DFT results

[HISS] triclinic copper(II) metavanadate(110) (P-1, #2), 12.8 Å thick film: net magnetic moment = 0.1 μB/atom
[r2SCAN+rVV10] tetragonal Co-Pd compound CoPd8 (I4/mmm, #139), neutral vacant Pd site (Va_{Pd}) (next to 1 Co and 11 Pd), 27-atom cell, Pd-rich growth conditions (remark: doubtful: it includes the strain energy of another functional's geometry): formation energy = 1.8 eV
[r²SCAN] monoclinic Nb2MoWB2 (niobium molybdenum tungsten boride) (Pm, #6): density of states within about 0.4 eV of the Fermi level = 0.312 states/eV per atom, energy of mixing from NbMoB and NbWB in the Cmcm structure = -1.458 meV/atom
[HSE06] orthorhombic RbNa2AuO2 (rubidium sodium gold oxide) (Pnnm, #58): volume = 19 Å³/atom; vs experiment: volume = 18.90 Å³/atom (diffraction)
[PBEsol] orthorhombic CsLiCu2Br4 (cesium lithium copper bromide) (I222, #23), neutral vacant Cu site (Va_{Cu}), supercell size: 32 atoms, reference: pure elements: formation energy = 0.0 eV
[rev-vdW-DF2] Zr2SSe3 (Pmn21), sheet, 4 layers (remark: doubtful): electron affinity = 5.4 eV
[rMS-RPBEl] tetragonal AgCu2InSe4Ti (P-42m, #111): volume = 26 Å³/atom
[MS-B86bl] monoclinic Y6Cu6InGe2 (yttrium copper indium germanide) (C2/m, #12) (remark: doubtful: it includes the strain energy of another functional's geometry): formation energy = -0.5 eV/atom
[r²SCAN] SrNbO3 (Pnma), (100) surface, 11.3 Å film: work function = 2.8 eV
[PBEsol] rhombohedral Ga5N4P (R3m, #160), neutral Ga interstitial (Ga_{i}), supercell size: 30 atoms, reference: pure elements: formation energy = 4.0 eV
[r2SCAN+SOC] WP2 (C2/m), Ir substituting for W, 1 in 12: substitution energy = 0.7 eV
[r²SCAN] rhombohedral Ba-Zn-Al compound BaZn2Al(11-20) (R3m, #160), 4.3 Å thick film: surface energy = 0.7 J/m2